1. ordered MoS₀.₅Se₀.₅Te [#156]: rVV10 atomic volume 23.0 Å³/atom
2. monoclinic benzene (C₆H₆), ε_biax = +3% in the (001) plane: rVV10 atomic volume 9.5 Å³/atom [observed: unstrained C6H6 (P21/c): volume 8.37 Å³/atom (120 K, diffraction)]